First-principles data

With DFT (PBEsol), we obtain for NiPt$_2$I$_9$ (P321, trigonal) a volume of 31 Å³/atom.
Calculations on CaTaIr (P4/nmm, tetragonal) with r2SCAN meta-GGA yield a volume of 24 Å³/atom.
With r2SCAN meta-GGA, we obtain for ScPtGe (Pnma, orthorhombic) a volume of 17 Å³/atom.
With DFT (PBEsol), we obtain for Lu$_2$Pt (Pnma, orthorhombic) a volume of 22 Å³/atom.
Calculations on Hf2ZrRu3Co3Al3 (Imm2) with r2SCAN meta-GGA yield a volume of 14 Å³/atom.
Calculations on CaBe2P2 (P-3m1) with MACE-MPA-0 (machine-learned potential) yield a volume of 16 Å³/atom.
In experiments on Tl2MnSnTe4 (I-42m), the volume is 31.72 Å³/atom (175 K, diffraction). Calculations on Tl2MnSnTe4 (I-42m) with MACE-MPA-0 (machine-learned potential) (remark: not the ground state) yield a volume of 34 Å³/atom.
With DFT (PBEsol), we obtain for HfZrIr$_2$Sb$_2$ (P-42m, tetragonal) a volume of 21 Å³/atom.
Measurements on PtS (P42/mmc) find a volume of 18.36 Å³/atom (diffraction). Calculations on PtS (P42/m) with HSE06 hybrid DFT yield a volume of 17 Å³/atom.
With DFT (PBEsol), we obtain for SrCd6Zn2Ag2 (Amm2) a volume of 21 Å³/atom.
Calculations on AgMnSe$_2$ (P-3m1, trigonal) with r²SCAN+rVV10 yield a volume of 20 Å³/atom.
Experiment gives U3O8 (C222) a volume of 15.08 Å³/atom (diffraction). With MACE-MPA-0 (machine-learned potential), we obtain for U3O8 (P-62m) a volume of 15 Å³/atom.
Calculations on FrLi$_2$AgS$_2$ (C2/m, monoclinic) with PET-MAD-S 1.6 (machine-learned potential) yield a volume of 33 Å³/atom.
Calculations on HfZrPd$_2$Ge$_4$ (P4mm, tetragonal) with r2SCAN meta-GGA yield a volume of 17 Å³/atom.
With PET-MAD-S 1.6 (machine-learned potential), we obtain for Mg$_2$Cd$_3$STe$_4$ (Imm2, orthorhombic) a volume of 32 Å³/atom.
Calculations on TaPd$_5$ (P2/m, monoclinic) with SevenNet-0 (machine-learned potential) yield a volume of 16 Å³/atom.
With PET-OMat-S (machine-learned potential), we obtain for PtNi$_2$ (Cmcm, orthorhombic) a volume of 13 Å³/atom.
With PET-OMat-S (machine-learned potential), we obtain for CoIn$_2$Te$_4$ (C2, monoclinic) a volume of 34 Å³/atom.
As measured, AgGaTe2 (I-42d) has a volume of 29.51 Å³/atom (diffraction). With PET-OMat-S (machine-learned potential), we obtain for AgGaTe$_2$ (Pmn2$_1$, orthorhombic) a volume of 32 Å³/atom.
With MACE-MPA-0 (machine-learned potential), we obtain for Ca$_2$Zn$_3$In (Cm, monoclinic) a volume of 23 Å³/atom.
Calculations on CaLa$_2$RhS$_5$O (P1, triclinic) with DFT (PBEsol) yield a volume of 20 Å³/atom.
With r2SCAN meta-GGA, we obtain for Co2AlSi2 (P-3m1) a volume of 12 Å³/atom.
With MACE-MPA-0 (machine-learned potential), we obtain for thiospinel NiRh$_2$S$_4$ a volume of 16 Å³/atom.
With HSE06 hybrid DFT, we obtain for LiBaBi (P4/nmm, tetragonal) a volume of 32 Å³/atom.
With r2SCAN meta-GGA, we obtain for YSc$_2$Pd$_4$Zn (R-3m, rhombohedral) a volume of 18 Å³/atom.
Calculations on BaRuCoO$_5$ (C2/c, monoclinic) with PET-OMat-S (machine-learned potential) yield a volume of 14 Å³/atom.
Calculations on Y$_4$Sc$_3$ (I4/mmm, tetragonal) with DFT (PBEsol) yield a volume of 28 Å³/atom.
With MACE-MPA-0 (machine-learned potential), we obtain for ordered K$_{1.25}$Li$_{0.75}$O (P-43m, cubic) a volume of 18 Å³/atom.
With r²SCAN+rVV10, we obtain for Zr$_2$TiTe$_6$ (C2/m, monoclinic) a volume of 30 Å³/atom.
Calculations on Ir$_2$ZnAl (P4/mmm, tetragonal) with SevenNet-0 (machine-learned potential) yield a volume of 14 Å³/atom.
In the lab, Li2PtF6 (P42/mnm) shows a volume of 10.93 Å³/atom (150 K, diffraction). Calculations on Li2PtF6 (P42/mnm) with r2SCAN meta-GGA yield a volume of 11 Å³/atom.
With PET-OMAD-S (machine-learned potential), we obtain for NbW$_2$ (P2$_1$/m, monoclinic) a volume of 16 Å³/atom.